Simulation summary

At the DFT (LDA) level, Sb4SSeTe4 (space group C2/m) (at 4 GPa) shows a computed band gap of 0.00 eV. At the DFT-r2SCAN level, K2ZrWO6 (space group P4/mmm) (at 12 GPa) shows a lattice constant a of 3.960 Å, a lattice constant c of 7.986 Å, a density of 5.957 g/cm³, a mean distance to the nearest neighbour of 2.095 Å, a shortest distance from K to its first shell of neighbours of 2.761 Å and a longest distance from K to its first shell of neighbours of 2.864 Å. According to r²SCAN+rVV10, Al3PAs2 (space group #119) has a shear modulus (Hill average) of 46.77 GPa, a Young's modulus (Hill average) of 118.1 GPa, an elastic constant C11 of 154.7 GPa, an elastic constant C12 of 32.32 GPa and an elastic constant C13 of 61.52 GPa. According to DFT-PBEsol, InGaAlSb3 (space group #156) (remark: without LO-TO splitting) has a top optical phonon of 313 cm⁻¹. At the DFT-PBE level, NiPdAl2 (space group #11) shows an energy of formation of -0.70 eV per atom. At the DFT-PBE level, Mn3Ir2Al3 (space group #187) (-2% axial strain in the [0001] direction) shows a net moment of 1.21 μB per atom. At the DFT-PBEsol level, a two-dimensional crystal of Al5Ga3Te4Se4 shows a lattice constant a of 7.795 Å, a lattice constant b of 13.51 Å, a mean distance to the nearest neighbour of 2.521 Å, a height between the outermost atoms of 4.987 Å, a shortest distance from Al to its first shell of neighbours of 2.474 Å and a longest distance from Al to its first shell of neighbours of 2.629 Å. According to r²SCAN+D3(BJ), WMoS2Se2 (space group #156) (ε_biax = -4.5% in the (0001) plane) has a volume of 17.8 Å³ per atom. According to DFT-PBEsol, SnGeSi4N8 (space group #6) has a volume of 11.7 Å³ per atom. According to DFT-PBE, Ti3Co3GeSi2 (space group #189) (ε_biax = -0.8% in the (0001) plane) has a lattice constant a of 6.002 Å, a lattice constant c of 3.804 Å, a density of 6.286 g/cm³, a mean distance to the nearest neighbour of 2.412 Å, a shortest distance from Ge to its first shell of neighbours of 2.413 Å and a longest distance from Ge to its first shell of neighbours of 2.662 Å. At the DFT-r2SCAN level, Rh2O3(II)-type diindium trioxide (ε_biax = +1.5% in the (001) plane) shows an energy relative to the unstrained cell of 4.826 meV/atom and a mean in-plane stress, positive in tension of 4.378 GPa. According to MACE-MPA-0+D3(BJ) (machine-learned potential), InGa3Se2S2 (space group #156) has a shear modulus (Hill average) of 22.64 GPa, a Young's modulus (Hill average) of 56.19 GPa, an elastic constant C11 of 85.41 GPa, an elastic constant C12 of 26.30 GPa, an elastic constant C13 of 10.46 GPa and an elastic constant C33 of 65.82 GPa. At the SevenNet-0 (machine-learned potential) level, Au2O3I (space group R-3m) shows a volume of 17.8 Å³ per atom. At the WC level, HfNbCN (space group #156) shows a computed band gap of 0.00 eV. At the DFT-PBE level, MoNi (space group #187) shows a density of states within about 0.2 eV of the Fermi level of 1.009 states/eV per atom and a mean Fermi velocity of 4.234 10⁵ m/s. According to DFT-r2SCAN, AgHfS2 (space group #160) has a density of states within about 0.2 eV of the Fermi level of 0.375 states/eV per atom and a mean Fermi velocity of 5.141 10⁵ m/s. According to AM05, cuprite red copper oxide (ε_biax = +1.2% in the (001) plane) (remark: without LO-TO splitting) has a top optical phonon of 659 cm⁻¹. Experimentally, unstrained Cu2O (cuprite, Pn-3m) has a highest zone-centre phonon of 605 cm⁻¹ (single crystal, infrared reflectance with Kramers-Kronig transformation). At the PBE+D3(BJ) level, Ti2Pt2SSe7 (space group #156) (sheared by +1.8% between the [1-100] and [11-20] axes) shows a mean distance to the nearest neighbour of 2.510 Å, a shortest distance from S to its first shell of neighbours of 2.446 Å and a longest distance from S to its first shell of neighbours of 2.458 Å. According to PET-MAD-S 1.6+D3(BJ) (machine-learned potential), 2H-carborundum (-3% axial strain in the [1-100] direction) has a volume of 10.0 Å³ per atom. Measurements on unstrained SiC (P63mc) find a volume of 10.34 Å³/atom (diffraction). According to vdW-DF-cx, TaGe (space group #216) (P = 4 GPa) has a density of states within about 0.2 eV of the Fermi level of 0.779 states/eV per atom and a mean Fermi velocity of 3.990 10⁵ m/s. At the r²SCAN+D3(BJ) level, MgSn5O6 (space group #99) (+1.6% biaxial strain in (001), no Poisson relaxation) shows a computed band gap of 0.87 eV. According to PW91, Rb4PCl (space group #187) has a density of states within about 0.2 eV of the Fermi level of 0.056 states/eV per atom. At the DFT-PBEsol level, Sc2InAl2N5 (space group #12) shows a mean electron mass of 0.45 electron masses. According to PW91, Sr3Hg (space group #225) (remark: without LO-TO splitting) has a top optical phonon of 120 cm⁻¹.